## TeSe in P4/mmm
PBEsol results
remark: without LO-TO splitting
top optical phonon: 150 cm⁻¹

## h-ScN in P63/mmc
PBE results
shear modulus (Hill average): 70.12 GPa
Young's modulus (Hill average): 183.7 GPa
Poisson's ratio (Hill average): 0.310
longitudinal speed of sound in a polycrystal: 8.387 km/s
transverse speed of sound in a polycrystal: 4.400 km/s

## rock-salt NaCl, pressurized to 1 GPa
GW (G0W0@PBE) results
computed band gap: 8.28 eV
experiment: NaCl (Fm-3m) at ambient pressure: band gap = 8.5 eV

## trigonal Co₄Cu₃Al₇ in P3m1
r2SCAN results
remark: doubtful: it includes the strain energy of another functional's geometry
energy of formation: -0.06 eV per atom

## rhombohedral CoZnTe₂ in R3m
LDA results
energy of formation: 0.23 eV per atom

## tetragonal La₃Ti₂FeO₉ in P4/mmm
HSE06 results
remark: doubtful
largest spin moment on one atom: 0.307 μB

## tetragonal MgZn₂O₃ in I-4m2, -2.4% biaxial strain parallel to (001)
PBEsol results
computed band gap: 1.35 eV
experiment: MgZn2O3 (alloy, P63mc): band gap = 3.99 eV (film, optical transmission)

## tetragonal SrAl₂HfO₆ in I-42m
SevenNet-l3i5 (machine-learned potential) results
volume: 10.3 Å³ per atom

## W4N3 in I4/mmm
LAK results
density of states within about 0.2 eV of the Fermi level: 0.657 states/eV per atom

## rhombohedral PbSi₄C₅ in R3m, +1.2% biaxial strain parallel to (0001)
PBE+D3 results
volume: 12.0 Å³ per atom

## WFe₂ Laves phase
PET-OMat-S (machine-learned potential) results
energy of formation: -0.02 eV per atom

## rhombohedral SrAl₂TiO₆ in R32
PBEsol results
hole mass (harmonic mean over directions): 1.352 m_e

## wurtzite ZnS in P6₃mc
GW (G0W0@PBE) results
computed band gap: 3.43 eV
experiment: band gap = 3.91 eV (2H, 2 K, gap at Gamma)

## wurtzite Si₀.₅Ge₀.₅ in P6₃mc
optB88-vdW results
volume: 22.2 Å³ per atom

## monoclinic Cd₃SSe₂ in Cm, ε = -1.5% along [001], all other strain components zero
PBEsol results
hole mass (harmonic mean over directions): 0.241 m_e
energy relative to the unstrained cell: 1.964 meV/atom
uniaxial stress, positive in tension: -1.299 GPa

## orthorhombic ordered Ge₀.₂₅Si₀.₇₅ in Imm2, +1.5% biaxial strain parallel to (010)
PBE results
energy relative to the unstrained cell: 5.957 meV/atom
mean in-plane stress, positive in tension: 2.922 GPa

## tetragonal ordered Hf₀.₂₅Zr₀.₅Ti₀.₂₅O₂ in I-42m, +1.5% axial strain in the [100] direction
r2SCAN results
computed band gap: 3.81 eV

## TiWAl6 in P4/mmm
EAM (force field) results
remark: doubtful: it relaxed to a cell whose proportions differ from the given one's by over 8%; without LO-TO splitting
top optical phonon: 286 cm⁻¹

## CuCrSi2O6 in C222
r2SCAN results
net moment: 0.30 μB per atom

## Ta2Co in I4/mcm
PBE results
lattice constant a: 6.126 Å
lattice constant c: 4.976 Å
density: 14.97 g/cm³
mean distance to the nearest neighbour: 2.572 Å
experiment: a = 6.116, c = 4.969 Å (diffraction)

## rhombohedral Y₃AlO₆ in R3, +1.6% biaxial strain parallel to (0001)
PBEsol results
lattice constant a: 5.608 Å
lattice constant c: 13.93 Å
density: 5.114 g/cm³
mean distance to the nearest neighbour: 2.047 Å
shortest distance from O to its first shell of neighbours: 1.955 Å
longest distance from O to its first shell of neighbours: 2.350 Å

## tetragonal PbZrO₃ in P4mm, -0.75% biaxial strain parallel to (001)
MACE-MPA-0 (machine-learned potential) results
remark: without LO-TO splitting
top optical phonon: 557 cm⁻¹

## cubic MgGdIr₄ in F-43m
PET-OMat-S (machine-learned potential) results
remark: without LO-TO splitting
top optical phonon: 233 cm⁻¹

## trigonal Se
PBEsol+D3 results
remark: without LO-TO splitting
top optical phonon: 200 cm⁻¹
experiment: highest zone-centre phonon = 237 cm⁻¹ (trigonal, A1 mode, Raman scattering)

## cubic NiHg in Pm-3m
MACE-MPA-0 (machine-learned potential) results
volume: 15.7 Å³ per atom
experiment: NiHg (P4/mmm): volume = 13.99 Å³/atom (diffraction)

## hexagonal MnHfSi in P6₃/mmc
r2SCAN+rVV10 results
remark: doubtful
computed band gap: 0.00 eV

## trigonal NiAuIn in P3m1
revPBE results
volume: 17.5 Å³ per atom

## CeLaTe₆, atomically thin sheet, biaxially strained in plane by +0.5%
PET-OMat-S (machine-learned potential) results
energy relative to the unstrained cell: 0.680 meV/atom
mean in-plane stress, positive in tension: 0.883 N/m

## cubic ordered Sc₀.₇₅In₀.₂₅N in P-43m
PBE results
volume: 14.9 Å³ per atom

## trigonal PtZrSe₄ in P-3m1
rev-vdW-DF2 results
volume: 22.9 Å³ per atom

## LuMnHg2 in P4/mmm, -2% biaxial strain in the (100) plane
PBEsol results
net moment: 0.00 μB per atom

## WRe2 in Fmmm
PBEsol results
remark: without LO-TO splitting
top optical phonon: 194 cm⁻¹